Calculations on VTiSi4 (space group C2/m, monoclinic) with PBEsol yield a formation energy of -0.52 eV/atom.

Calculations on InGaZnO4 (space group R3m) with PBEsol yield a formation energy of -1.73 eV/atom.

Calculations on B1 RbF with PBEsol yield a formation energy of -2.66 eV/atom. Experimentally, RbF (Fm-3m) has a formation enthalpy of -2.89 eV/atom (298 K).

Calculations on MgCdZn2Se3S (space group Cm, monoclinic) with PBEsol yield a formation energy of -0.81 eV/atom.

Calculations on Sc3GaB5Al3N12 (space group P31m, trigonal) with r2SCAN yield a formation energy of -0.97 eV/atom.

With PBEsol, we obtain for MgHg2Zn3O6 (space group C2, monoclinic) a formation energy of -1.24 eV/atom.

Calculations on CdS (space group P63/mmc) with PBE (remark: doubtful: it includes the strain energy of another functional's geometry) yield a formation energy of -0.44 eV/atom. When CdS (P63mc) is measured, the formation enthalpy is -34.6 kcal/mol (291 K).

Calculations on Al2InB3As6 (space group Cm, monoclinic) with PET-OMat-S (machine-learned potential) yield a formation energy of 0.08 eV/atom.

Calculations on PtNiGeSi (space group Pmn21) with PBEsol yield a formation energy of -0.54 eV/atom.

With RPBE, we obtain for TaNbC2 (space group P-6m2, hexagonal) (remark: doubtful: it includes the strain energy of another functional's geometry) a formation energy of -0.47 eV/atom.

Calculations on BaPbSO5 (space group Cm, monoclinic) with r2SCAN yield a formation energy of -2.12 eV/atom.

Calculations on WCo2 (space group Fd-3m, cubic) with PBEsol yield a formation energy of -0.03 eV/atom.

Calculations on B2 NiAl (space group Pm-3m, cubic) with AM05 (remark: doubtful: it includes the strain energy of another functional's geometry) yield a formation energy of -0.68 eV/atom. Measurements on it find a formation enthalpy of -120 kJ/mol (give or take 0.041, by oxide melt solution calorimetry).

Calculations on HfW3O8 (space group C2/m) with LAK (remark: doubtful: it includes the strain energy of another functional's geometry) yield a formation energy of -2.36 eV/atom.

With PBEsol, we obtain for SnPb3C2Ge2 (space group R3m, rhombohedral) a formation energy of 0.89 eV/atom.

With PBE+D3(BJ), we obtain for Si2CGe (space group Pmn21, orthorhombic) (remark: doubtful: it includes the strain energy of another functional's geometry) a formation energy of 0.15 eV/atom.

With vdW-DF, we obtain for Pt2GeSi (space group Pmma) (remark: doubtful: it includes the strain energy of another functional's geometry) a formation energy of -0.25 eV/atom.

With MACE-MPA-0+D3(BJ) (machine-learned potential), we obtain for PbZnSSe (space group P3m1, trigonal) a formation energy of -0.47 eV/atom.

Calculations on Ge2SeTe (space group Cm, monoclinic) with LDA (remark: doubtful: it includes the strain energy of another functional's geometry) yield a formation energy of -0.12 eV/atom.

With PET-OMat-S (machine-learned potential), we obtain for PbCdSeTe (space group R3m) a formation energy of -0.42 eV/atom.

Calculations on Cd4TeSe3 (space group P-43m, cubic) with BLYP yield a formation energy of -0.64 eV/atom.

Calculations on a nanosheet of InSbSe3 (space group R3m, rhombohedral) (1 layer) with vdW-DF-cx yield a formation energy of -0.33 eV/atom.

With r2SCAN, we obtain for Mg3Cd (space group P63/mmc, hexagonal) (remark: doubtful: it includes the strain energy of another functional's geometry) a formation energy of -0.08 eV/atom. Experiment gives it a formation enthalpy of -22.6 kJ/mol for Mg3Cd (DO19).

Calculations on SnSi2Ge3 (space group I-4m2, tetragonal) with optB86b-vdW (remark: doubtful: it includes the strain energy of another functional's geometry) yield a formation energy of 0.08 eV/atom.

Calculations on InScAl2O6 (space group R3, rhombohedral) with SevenNet-l3i5 (machine-learned potential) yield a formation energy of -2.73 eV/atom.

Calculations on SnGeO4 (space group I41md, tetragonal) with PBE+D3 (remark: doubtful: it includes the strain energy of another functional's geometry) yield a formation energy of -1.49 eV/atom.

With PBEsol, we obtain for Li2NbOsO6 (space group R-3, rhombohedral) a formation energy of -1.99 eV/atom.

Calculations on PbSnO2 (space group I-4m2, tetragonal) with vdW-DF2 (remark: doubtful: it includes the strain energy of another functional's geometry) yield a formation energy of -1.32 eV/atom.

Calculations on monoclinic Ga2O3 with PW91 (remark: doubtful: it includes the strain energy of another functional's geometry) yield a formation energy of -1.82 eV/atom. In the lab, it shows a formation enthalpy of -1089.1 kJ/mol (monoclinic, 298 K).

Calculations on Al3GaSb3As (space group R3m) with revPBE yield a formation energy of -0.24 eV/atom.

Calculations on a nanosheet of BP (space group P63/mmc, hexagonal) (1 layer) with LDA yield a formation energy of 0.07 eV/atom.

Calculations on MoSSe (space group Cm, monoclinic) with PET-OMAD-S+D3(BJ) (machine-learned potential) yield a formation energy of -0.89 eV/atom.